## Sb₄S₃Te₃, Bi-for-Te substitution (site 1 of 3) in a sheet, 1 of 6 replaced
PBEsol results
remark: doubtful
work function: 5.58 eV

## MgZnO₂ in P3m1, trigonal, neutral O vacancy (next to 1 Mg and 3 Zn), 36-atom supercell, elemental reference states
PBE+D3(BJ) results
remark: doubtful: it includes the strain energy of another functional's geometry
formation energy: 4.08 eV

## sanmartinite (ZnWO₄), (001)-oriented surface, 7.4 Å thick film
PBEsol results
ionization energy: 7.60 eV

## alpha-AlF3 in R-3c, neutral F vacancy, 32-atom cell, Al-rich
PBEsol+D3(BJ) results
remark: doubtful: it includes the strain energy of another functional's geometry
formation energy: 2.27 eV

## La₂TaNbO₈ in C2, monoclinic
MACE-MPA-0 (machine-learned potential) results
volume: 14.2 Å³ per atom

## Pb₄S₂SeTe in R3m, rhombohedral, neutral S vacancy (site 2 of 2), biaxially strained by -2% in the (0001) plane, cell of 32 atoms
PBE results
mean outward shift of the defect site's first shell of neighbours: -0.040 Å
largest shift of a host atom: 0.105 Å

## RuNi in P4/mmm, tetragonal, (110)-oriented surface, 9.1 Å thick film
r2SCAN results
surface energy: 2.79 J/m²

## InGa₃As₄ in R3m, rhombohedral, neutral As-on-In antisite defect, supercell of 32 atoms
LDA results
net spin moment of the cell: 0.001 μB
largest spin moment on one atom: 0.000 μB

## Ge₂SbGaTe₅ in P3m1, trigonal
rev-vdW-DF2 results
density of states within about 0.4 eV of the Fermi level: 0.358 states/eV per atom

## AlN in P6̄m2, hexagonal
HSE06@PBE results
calculated band gap: 3.00 eV
measured: AlN (phase not stated): band gap 6.0 eV (gate dielectric)

## W₃Re in R3̄m, rhombohedral
EAM (force field) results
volume: 15.1 Å³ per atom

## BiIn₂SbTe₆, free-standing 2D crystal
PBE results
lattice constant a: 4.335 Å
lattice constant b: 7.473 Å
height between the outermost atoms: 7.324 Å

## Pb₃Sn₂Se₃S₂ in Cm, monoclinic
LDA results
remark: doubtful: it includes the strain energy of another functional's geometry
formation energy: -0.49 eV per atom

## 3R-NbS₂, free-standing 2D crystal, 2 layers thick
LDA results
calculated band gap: 0.00 eV
measured: bulk NbS2 (P63/mmc): band gap 0 eV (a metal, no gap)

## CaCl2, (111) film, about 8 Å thick, with Br for the outermost Cl
PBE results
ionization energy: 7.77 eV

## chalcopyrite CuInSe₂ in I4̄2d, tetragonal, neutral Cu-on-In antisite defect, 32-atom supercell, elemental reference states
PBEsol results
formation energy: 1.13 eV